DFT results

Within PBEsol+D3(BJ), Cd2Be4S3Se3 (P3m1) (remark: doubtful: it includes the strain energy of another functional's geometry) is found to have a ΔEf of -0.74 eV per atom.
Within GGA-PBEsol, rhodium aluminide (P4/mmm) is found to have a ΔEf of -1.09 eV per atom. Measurements on RhAl (Pm-3m) find a formation enthalpy of -212.7 kJ/mol, or -1.102 eV/atom (powder, direct synthesis calorimetry).
TaHfCN (R3m) was studied in GGA-PBEsol, where its ΔEf equals -1.22 eV per atom.
HfIrAuIn (F-43m) was studied in r²SCAN, where its ΔEf equals -0.49 eV per atom.
Co2AlGe2 (P-3m1) was studied in RPA@r²SCAN, where its ΔEf equals -0.21 eV per atom.
In5P2Sb3 (I-4m2) was studied in AM05 (remark: doubtful: it includes the strain energy of another functional's geometry), where its ΔEf equals -0.10 eV per atom.
Within SevenNet-l3i5 (machine-learned potential), Ti6SnSb2 (P-62m) (remark: doubtful: it relaxed to a cell whose proportions differ from the given one's by over 8%) is found to have a ΔEf of -0.38 eV per atom.
LuPdSn (P-62m) was studied in HSE (remark: doubtful: it includes the strain energy of another functional's geometry), where its ΔEf equals -1.05 eV per atom.
Within WC, Sc4ZrC4 (I4/m) (remark: doubtful: it includes the strain energy of another functional's geometry) is found to have a ΔEf of -0.49 eV per atom.
SrCu (R-3m) was studied in PBEsol+D3(BJ), where its ΔEf equals 0.01 eV per atom.
Within r²SCAN, Cs3Ag2Cl (P4/mmm) is found to have a ΔEf of -0.67 eV per atom.
ZrMo3Ge2 (I4mm) was studied in PET-MAD-S 1.6 (machine-learned potential) (remark: doubtful: it relaxed to a cell whose proportions differ from the given one's by over 8%), where its ΔEf equals -0.23 eV per atom.